According to MS2, a sheet of BN (+0.75% biaxial strain in its plane) has a calculated direct band gap of 5.166 eV.
As measured, BiNbO4 (P-1) has an optical gap of 3.36 eV (at an unstated temperature, by diffuse reflectance, on a polycrystal). At the WC level, orthorhombic bismuth orthoniobate (space group No. 65) shows a calculated direct band gap of 1.331 eV.
In experiments on BaTiO3 (P4mm), the smallest direct gap is 3.05 eV (298 K, optical absorption). According to GW (G0W0 from LDA), rhombohedral barium titanium oxide has a calculated direct band gap of 4.333 eV.
According to GGA-PBEsol, rhombohedral ScInGa2O6 (space group No. 146) has a calculated direct band gap of 2.560 eV.
According to GW (G0W0 from PBE), rhombohedral As2STe2 (space group No. 160) has a calculated direct band gap of 0.370 eV.
As measured, Ta2O5 (Amm2) has a band gap of 4.0 eV (powder, diffuse reflectance). According to GW (G0W0 from PBE), orthorhombic tantalum(V) oxide (space group No. 65) (initial space group P2/m) has a calculated direct band gap of 4.056 eV.
When MgCl2 (R-3m) is measured, the band gap is 9.2 eV. At the LDA level, MgCl2 (space group Pnnm) shows a calculated direct band gap of 4.811 eV.
According to PBE+D3, trigonal In4TeSeS2 (space group No. 156) has a calculated direct band gap of 0.190 eV.
When ZnTiO3 (R-3) is measured, the band gap is 3.1 eV. According to GGA-PBE, monoclinic zinc metatitanate (space group No. 12) has a calculated direct band gap of 2.982 eV.
At the HSE03 level, trigonal ScGa2Al3N6 (space group No. 156) shows a calculated direct band gap of 3.885 eV.
At the LDA level, tetragonal LuOBiS2 (space group No. 129) (remark: doubtful: the k-points may have missed a band edge, or a crossing of bands) shows a calculated direct band gap of 0.780 eV.
According to HSE, trigonal Cd3ZnSe4 (space group No. 156) has a calculated direct band gap of 1.711 eV.
At the PBE0@PBE level, α-aluminum orthophosphate shows a calculated direct band gap of 8.475 eV.
At the GW (G0W0 from PBEsol) level, trigonal Ga2AlSb3 (space group No. 156) shows a calculated direct band gap of 0.838 eV.
At the r²SCAN level, orthorhombic Ga3AsSb2 (space group No. 44) shows a calculated direct band gap of 0.326 eV.
At the SCAN level, LaYO3 (space group P3m1) (+1.5% uniaxial strain along [0001]) shows a calculated direct band gap of 4.907 eV.
According to r2SCAN+SOC, a 2D sheet of BiSbS3 (using the BiSbSe3 cell parameters) has a calculated direct band gap of 1.155 eV.
When unstrained GaAs (cubic, F-43m) is measured, the band gap is 1.4 eV (298 K). According to HSE06@PBE, zinc-blende gallium monoarsenide (space group No. 216) (ε_[111] = +2%, uniaxial) has a calculated direct band gap of 1.068 eV.
According to PBEsol0, trigonal AuCuBr2 (space group No. 156) (using the AuCuCl2 cell parameters) has a calculated direct band gap of 1.402 eV.
At the HSE06@PBE level, Hf3SnO8 (space group P-4m2) shows a calculated direct band gap of 4.508 eV.
At the r²SCAN level, hexagonal K2CdZnAs2 (space group No. 187) (remark: doubtful: the gap is so narrow that the bands may be crossed or inverted) shows a calculated direct band gap of 0.041 eV.
At the GLLB-SC level, tetragonal Au2GaAlS4 (space group No. 82) (under 1.5 GPa pressure) shows a calculated direct band gap of 1.255 eV.
According to HSE06+D3(BJ), tetragonal rubidium silver bismuth chloride (space group No. 123) has a calculated direct band gap of 0.554 eV.
According to PBE0@PBE, trigonal InGa3S4 (space group No. 156) has a calculated direct band gap of 2.822 eV.